First-principles data

| formula | symmetry | system | theory | remark | result | experimental value |
|---|---|---|---|---|---|---|
| Pb2HfSnO6 | Pmm2 | -1% biaxial strain in the (010) plane | r2SCAN | - | mean atomic volume 13.8 Å3/atom | - |
| ordered Ga0.5Al0.5P | R3m | at 0.5 GPa | PBE | without LO-TO splitting | ω_max(Γ) 429 cm^-1 | - |
| ordered Ba0.5Sr0.5HfO3 | Fm-3m | - | r2SCAN | - | heat of formation -3.73 eV atom⁻¹ | - |
| MnFeNi | P3m1 | -2.25% uniaxial strain along [0001], other dimensions held | r2SCAN | - | DOS within ~0.2 eV of EF 1.161 states/eV per atom; mean Fermi speed 2.990 10⁵ m/s | - |
| InI | - | sheet, -0.5% uniaxial strain in its plane, at right angles to a shortest lattice vector | GLLB-SC | doubtful | direction-averaged hole mass mh (harmonic mean) 0.426 m_e | - |
| WRu | P-6m2 | - | vdW-DF-C09 | - | Debye temperature (elastic) 388.3 K | - |
| CGeSi14 | P-42m | - | rSCAN | doubtful: the gap is so narrow that the bands may be inverted | electron band mass 0.18 m_e | - |
| HfSn3Te8 | P-3m1 | - | PBE0 | - | calculated E_gap 0.00 eV | - |
| Ta4C3Si | P63/mmc | - | r2SCAN | - | mean atomic volume 12.4 Å3/atom | - |
| α-PbO2-type SiO2 | - | at 8 GPa | PBE | - | calculated E_gap 5.52 eV | SiO2 (amorphous, fused silica) at ambient pressure: band gap = 8.9 eV |
| Ba2SrTi3O9 | Cmmm | at 4 GPa | PBE | - | mean atomic volume 12.5 Å3/atom | - |
| AlB3N4 | Pm | +1.8% shear strain between [100] and [010] | PBEsol | doubtful | direction-averaged hole mass mh (harmonic mean) 0.946 m_e | - |
| YSc7N8 | P2/m | -1.5% biaxial strain in the (001) plane | revPBE | - | strain energy per atom 7.534 meV atom⁻¹; mean biaxial stress (tension positive) -6.820 GPa | - |
| Ni5Te8 | P-3m1 | - | LAK | - | DOS within ~0.4 eV of EF 0.558 states/eV per atom | - |
| ordered Ge0.25Si0.75O2 | P321 | P321 order with 12% unlike pairs | HSE06 | - | calculated E_gap 5.83 eV | - |
| SbI3Cl8 | P-1 | +1% uniaxial strain along [100], other dimensions held | PBE+D3(BJ) | - | frequency of the lowest Γ-point optical mode (negative values denote imaginary frequencies) 36.78 cm^-1 | - |
| Ba2TaTiO6 | Fm-3m | - | PBE | - | bulk modulus K 163 GPa | - |
| MoSe2 | - | sheet, +2% biaxial strain in its plane | PBEsol | - | strain energy per atom 10.03 meV atom⁻¹; average in-plane stress (tensile positive) 2.662 N/m | - |
| hcp Sc | P63/mmc | - | r2SCAN | - | mean atomic volume 25.0 Å3/atom | volume = 25.00 Å³/atom (diffraction) |
| Ta3Ir3Ge2Si | P-6 | - | PBE | - | calculated E_gap 0.00 eV | - |
| ordered Ba0.8Ca0.2O | I4/mmm | +1.6% biaxial strain in the (100) plane | PBE | - | electron band mass 0.53 m_e | - |
| trigonal Te | P3221 | +0.8% biaxial strain in the (0001) plane | rev-vdW-DF2 | - | mean atomic volume 33.8 Å3/atom | unstrained Te (P3121): volume = 33.94 Å³/atom (diffraction) |
| MnP-type PdSi | Pnma | - | PBEsol | - | DOS within ~0.4 eV of EF 0.263 states/eV per atom | - |
| SrAl2HfO6 | I-42m | - | r2SCAN | - | heat of formation -3.36 eV atom⁻¹ | - |
| α-Ti3C2Si | - | - | PBE | - | unit-cell parameter a 3.072 Å; c lattice constant 17.74 Å; ρ 4.482 g/cm³; mean nearest-neighbor separation 2.210 Å; minimum first-shell distance around Ti 2.091 Å; distance from Ti to its farthest first-shell neighbor 2.189 Å | a = 3.065, c = 17.635 Å (diffraction), density = 4.52 g/cm³ (theoretical density from lattice parameters) |
| Al2B2N3P | Pmm2 | at 2 GPa | GLLB-SC | - | calculated lowest direct bandgap 3.221 eV | - |
| KLiTe | P4/nmm | +1% biaxial strain in the (001) plane | PBE | - | strain energy per atom 0.453 meV atom⁻¹; mean biaxial stress (tension positive) 0.343 GPa | - |
| SnSeTe | P-3m1 | - | LDA | - | heat of formation -0.12 eV atom⁻¹ | - |
| TaW | Cmmm | - | PET-OMAD-S (machine-learned potential) | - | mean atomic volume 16.5 Å3/atom | - |
| Pt | Fm-3m | - | r2SCAN | - | DOS within ~0.2 eV of EF 1.750 states/eV per atom; mean Fermi speed 4.360 10⁵ m/s | - |
| PbSiGe6 | Amm2 | -0.8% uniaxial strain along [010] | PBE | - | strain energy per atom 0.467 meV atom⁻¹; uniaxial stress (tension positive) -0.712 GPa | - |
| MgCuNCl | I-4m2 | - | PBEsol | - | mean atomic volume 13.3 Å3/atom | - |